Simulation summary

* orthorhombic YAlC (Cmcm, orthorhombic), (111) slab: r2SCAN electron work function 3.54 eV
* monoclinic Y5HfN5 (C2/m, monoclinic), (010) slab: r2SCAN electron work function 2.15 eV
* Ti8C4N3 (C2/m), (20-1) surface: r2SCAN specific surface energy 1.77 J/m^2
* monoclinic HgMoO4 (C2/c, monoclinic): r2SCAN K_0 72 GPa
* triclinic InSbTe4 (P-1, triclinic): HSE06+D3 volume per atom 33.4 Å³/atom
* monoclinic LaPN2 (C2/c, monoclinic): derived from AMSET without the carriers' screening of phonons (r²SCAN's bands fitted to HSE06's, with spin-orbit coupling), and from the phonons' Boltzmann equation (r²SCAN) p-type zT_max at 600 K with κ_lat extrapolated from 300 K 0.165
* tetragonal Hf5In (P4/mmm, tetragonal): r2SCAN shear modulus μ 58 GPa, Young's modulus 148 GPa
* antipolar orthorhombic HfO2: HSE06+D3 volume per atom 10.8 Å³/atom; vs observed: volume = 11.04 Å³/atom (diffraction)
* tetragonal Ag2GaAlSe4 (I-4, tetragonal): derived from AMSET without the carriers' screening of phonons (r²SCAN's bands fitted to HSE06's, with spin-orbit coupling), and from the phonons' Boltzmann equation (r²SCAN) maximum n-type thermoelectric figure of merit at 600 K (κ_L scaled from 300 K) 0.552
* tetragonal CdZnTe2 (I-42d, tetragonal), temperature: 300, mass of: Cd, mass: 24.3: Boltzmann equation in r²SCAN+rVV10, with Cd's mass set to 24.3 r2SCAN Boltzmann-transport lattice thermal conductivity κ_lat at 300 K, averaged over x, y and z, with the mass of one element artificially changed 10.23 W/m-K, lattice thermal conductivity along the most conductive direction at 300 K (BTE, r2SCAN, atomic mass of one element changed) 10.25 W/m-K, κ_lat along the lowest-conductivity axis (T = 300 K, BTE, r²SCAN, mass of one atomic species changed) 10.23 W/m-K, ratio of maximum to minimum directional lattice thermal conductivity at 300 K from the Boltzmann transport equation with r2SCAN and an altered atomic mass for one element 1.00, κ_lat (avg., isotopically pure, 300 K, r2SCAN-BTE, mass of one element modified) 10.49 W/m-K, mean phonon Γ/ω at 300 K (r2SCAN BTE, atomic mass of one species altered) 1.27 %
* B2 ScAg: r2SCAN heat of formation -0.27 eV/atom; vs observed: formation enthalpy = -52.5 kJ/mol
* SrLaGa3O7 (Cmm2): r2SCAN shear modulus μ 47 GPa, Young's modulus 123 GPa
* tetragonal BaMgIn3 (I-4m2, tetragonal): r2SCAN magnetization M 0.00 μB/atom
* hexagonal SrP (P-62m, hexagonal): Boltzmann equation in r²SCAN proportion of κ_L due to wave-like phonon tunnelling at 300 K (Boltzmann equation, r2SCAN) 3.38 %, lattice thermal conductivity anisotropy ratio κ_max/κ_min at 300 K (BTE, r2SCAN) 1.09, lowest principal lattice thermal conductivity at 300 K from the phonon Boltzmann equation with r2SCAN force constants 5.10 W/m-K, average relative linewidth ⟨Γ/ω⟩ at 300 K from the r2SCAN phonon Boltzmann equation 1.49 %, lattice thermal conductivity (κ_xx + κ_yy + κ_zz)/3 at 300 K (r2SCAN, BTE) 5.25 W/m-K
* SrSc2(SeO3)4 (P-1): r²SCANh (remark: without LO-TO splitting) maximum zone-center phonon frequency (no LO-TO splitting) 901 1/cm
* monoclinic FeAsO4 (P21/c): r2SCAN heat of formation -1.46 eV/atom; vs observed: formation enthalpy = -1.553 eV/atom (298.15 K, calorimetry)